PBE+D3 run on cristobalite-type AsBO4 finished: volume = 12 Å³ per atom [measured: volume = 11.26 Å³/atom (diffraction)]
PET-MAD-S 1.6 (machine-learned potential) run on WC-type NNb in No. 187 finished: volume = 11 Å³ per atom [measured: volume = 10.44 Å³/atom (diffraction)]
PBE+D3(BJ) run on Bi3Se4 (bismuth selenide) in No. 166 finished: volume = 28 Å³ per atom [measured: volume = 29.67 Å³/atom (diffraction)]
GGA-PBE run on rammelsbergite (As2Ni) in No. 58 finished: volume = 17 Å³ per atom [measured: volume = 16.29 Å³/atom (diffraction)]
GGA-PBE run on Pt in Fm-3m finished: volume = 16 Å³ per atom [measured: volume = 15.09 Å³/atom (diffraction)]
GGA-PBE run on Al6AsP2Sb3 in No. 157 finished: volume = 26 Å³ per atom
PET-OMAD-S (machine-learned potential) run on PtIrSi2 (platinum iridium silicide) in No. 31 finished: volume = 14 Å³ per atom
r²SCAN run on CdZnSiO4 in Imma finished: volume = 11 Å³ per atom
GGA-PBEsol run on chalcopyrite As2BeSi finished: volume = 19 Å³ per atom
GGA-PBEsol run on Au-Ag compound Au4Ag in No. 2 finished: volume = 17 Å³ per atom
PET-OMAD-S (machine-learned potential) run on CGe6Si8Sn in No. 8 finished: volume = 20 Å³ per atom
r²SCAN run on TaVC2 in P4/mmm finished: volume = 10 Å³ per atom
PBE+D3(BJ) run on SnCuO2 (tin copper oxide) in No. 99 finished: volume = 15 Å³ per atom
EAM (force field) run on Ti-Ag compound Ti3Ag in No. 221 finished: volume = 18 Å³ per atom [measured: Ti3Ag (P4/mmm): volume = 17.31 Å³/atom (diffraction)]
MACE-MPA-0 (machine-learned potential) run on In2AlPAs2 in Imm2 finished: volume = 26 Å³ per atom
GGA-PBE run on Fe-Mo compound FeMo3 in No. 225 finished: volume = 15 Å³ per atom